Computed values

Q: What does r²SCAN give for TiO (titanium monoxide) (#187)?
A: The average volume per atom is 10 A^3/atom.
As measured, TiO (Fm-3m) has a volume of 9.89 Å³/atom (diffraction).

Task: estimate the PBEsol result for SrPt<sub>2</sub>SiAl (#119).
Answer: average volume per atom 19 A^3/atom

Q: What does r²SCAN give for SnGeSe4 (I-4)?
A: The average volume per atom is 30 A^3/atom.

Task: estimate the PBEsol result for Li<sub>2</sub>TlAsCl<sub>6</sub> (#148).
Answer: average volume per atom 26 A^3/atom